MACE-MPA-0 (machine-learned potential) run on cubic ZrRu2Sn (space group Fm-3m, cubic), (001) biaxial strain, ε = +0.5% finished: lowest optical phonon frequency at Γ (imaginary shown as negative) = 191.9 cm⁻¹
PBEsol run on monoclinic YAsS2 (space group Cm, monoclinic) finished: electron effective mass = 0.45 m0
rVV10 run on Sb3PS2Se4 (space group Cm) finished: highest zone-center phonon frequency of the computed cell = 385.2 cm⁻¹
optPBE-vdW run on trigonal CdZn3Se3Te (space group P3m1, trigonal), ε_[11-20] = +1.5%, uniaxial finished: mean atomic volume = 27.0 Å3/atom
r2SCAN+D3(BJ) run on monoclinic MoSTe (space group Cm, monoclinic), ε_[010] = +3%, uniaxial finished: total energy per atom referenced to zero strain = 8.813 meV atom⁻¹, uniaxial normal stress (compression negative) = 4.133 GPa
PBEsol+D3(BJ) run on SC16 GaAs (space group Pa-3), +1.5% biaxial strain in the (111) plane finished: mean atomic volume = 20.7 Å3/atom [observed: unstrained GaAs (F-43m): volume = 22.59 Å³/atom (diffraction)]
PBEsol run on A7 Sb (remark: without LO-TO splitting) finished: highest phonon wavenumber at q = 0 (without LO–TO splitting) = 140 cm⁻¹ [observed: highest zone-centre phonon = 150 cm⁻¹ (at room temperature, by Raman spectroscopy, on crystalline antimony of 99.999% purity)]
HSE06 run on Nb2PtSi2 (space group Immm) finished: calculated electronic band gap = 0.00 eV
HSE06 run on tetragonal Mg4TaO5 (space group I4/m, tetragonal) finished: calculated electronic band gap = 0.00 eV
HSE06 run on orthorhombic BaAgZn2Ga (space group Imm2, orthorhombic) finished: Debye temperature ΘD from the average sound velocity = 199.3 K
mBJ run on tetragonal Ag2CuNbTe4 (space group P-42m, tetragonal) finished: calculated electronic band gap = 1.08 eV
PBEsol run on rhombohedral Mg3BeS4 (space group R-3m, rhombohedral) finished: electron effective mass = 0.38 m0